LDA run on Ag4Al3 intermetallic [Immm], (100) face, film 6.1 angstroms in thickness (remark: doubtful: it includes the strain energy of another functional's geometry) finished: surface energy γ = 1.25 J m⁻²
EAM (force field) run on Ti8Al intermetallic [I4/mmm] finished: average volume per atom = 17.4 Å3/atom
PBEsol run on RbH2OF [Pnma], (010) surface, 8.3 Å film finished: surface energy γ = 0.24 J m⁻²
HSE06 run on Mo3SnS6Se2 [P3m1], Ge incorporated on the Sn sublattice, substitution level 1/4 (remark: doubtful: it includes the strain energy of another functional's geometry) finished: substitution energy E_sub = -0.10 eV
LDA run on MgCoGa2 [P21/c] finished: mean density of states in a window of roughly ±0.4 eV centred on EF = 0.383 states/eV per atom
r²SCAN+SOC run on Sc8As3Te4S [R-3m], neutral As on the Sc site (next to 2 As, 1 S and 3 Te), 32-atom simulation cell finished: mean density of states in a window of roughly ±0.4 eV centred on EF = 0.428 states/eV per atom
vdW-DF3-opt1 run on strontium calcium mercury phosphide SrCaHgP2 [Cmc21], (010) face, film 8.3 angstroms in thickness finished: VBM depth below vacuum = 2.85 eV
PET-OMat-S (machine-learned potential) run on Sc4CSeS2 [I4/mmm] finished: elastic stiffness coefficient c44 = 49.72 GPa, maximum zone-centre vibrational frequency of the computational cell = 535.0 1/cm, VRH Poisson's ratio = 0.234, longitudinal acoustic velocity (polycrystalline average) = 6.809 km/s, polycrystalline transverse sound velocity = 4.015 km/s, θD from the mean sound velocity = 511.0 K
HSE06 run on magnesium zinc telluride MgZn2Te3 [Cmc21], (110) face, film 12.8 angstroms in thickness finished: VBM depth below vacuum = 6.00 eV
PBEsol run on LaRhNiGa2 intermetallic [P4/nmm], neutral vacant Ga site (5-fold site), 30-atom cell, μi = μi(pure element) finished: E_f = 2.60 eV
r²SCAN+D3(BJ) run on TaNbW2S8 [P-6m2] finished: mean density of states in a window of roughly ±0.4 eV centred on EF = 0.345 states/eV per atom
HSEsol+SOC run on strontium beryllium phosphide Sr2BeP2 [Cmc21], (100) face, film 3.9 angstroms in thickness (remark: doubtful: it includes the strain energy of another functional's geometry) finished: surface energy γ = 0.69 J m⁻²
vdW-DF3-opt2 run on Na2BaSrB2O6 [Cm] (remark: doubtful) finished: hole effective mass (harmonic mean over directions) = 2.262 m₀
r2SCAN run on barium palladium arsenide Ba2Pd3As3 [Immm], neutral vacant As site (3-fold site), 32-atom simulation cell finished: average outward displacement of the defect's nearest neighbors = 0.237 Å, displacement d_max of the most displaced host atom = 0.367 Å
RPA@r²SCAN run on Ti2Mn2Co2SnGe [P-4m2] finished: ΔE_mix vs. F-43m TiMnCoGe and F-43m TiMnCoSn = 24.91 meV/atom
r²SCAN+D3(BJ) run on YAlGeO5 [Pbam], Zn incorporated on the Al sublattice, substitution level 1/4 finished: net magnetic moment of the simulation cell (spin only) = 1 Bohr magnetons, max. atomic spin moment ms = 0.302 Bohr magnetons
r2SCAN run on C [Fd-3m] finished: average volume per atom = 5.7 Å3/atom [measured: volume = 5.67 Å³/atom (323 K, diffraction)]
r²SCAN+rVV10 run on Rb2VF4 [I4/mmm] finished: calculated largest Eg near the Fermi energy = 1.807 eV, calculated energy separation between the highest filled and lowest empty states = 1.807 eV
LDA run on calcium tantalum oxide Ca2Ta2O7 [C2/m], vanadium incorporated on the Ta sublattice, substitution level 1/6 (remark: doubtful: it includes the strain energy of another functional's geometry) finished: substitution energy E_sub = 1.58 eV
MS0 run on MgBeZnTe3 [P3m1] finished: me* = 0.16 m₀
r2SCAN run on Ti2Rh3 [I4/mmm], (001) surface, 22.4 Å film finished: average nearest-neighbor distance = 2.552 Å, film thickness t from the outermost nuclear positions = 20.71 Å, shortest interatomic contact = 2.501 Å
HSE06 run on CrTiHfN3 [P3m1], neutral Cr vacancy, 24-atom cell, from the pure elements (remark: not the ground state; doubtful: it includes the strain energy of another functional's geometry) finished: E_f = 1.17 eV
HSE06 run on Cd5ZnS2Te4 [Pm], neutral interstitial Zn, 24-atom simulation cell (remark: doubtful: the k-points may have missed a band edge, or a crossing of bands) finished: calculated energy separation between the highest filled and lowest empty states = 0.479 eV
PBEsol+DMFT run on CoNi7 intermetallic [P-6m2] finished: largest screened d-shell local moment in the paramagnetic phase = 1.264 Bohr magnetons, max. instantaneous d moment = 1.753 Bohr magnetons